DFT results

## normal spinel Mg2SnO4 [Fd-3m]
PBEsol results
cell volume per atom: 11.3 Å³/atom

## Ruddlesden–Popper Na₂La₂Ti₃O₁₀, at a pressure of 2 GPa
PET-OMAD-S (machine-learned potential) results
cell volume per atom: 12.2 Å³/atom
experiment: Na2La2Ti3O10 (I4/mmm) at ambient pressure: volume = 12.36 Å³/atom (diffraction)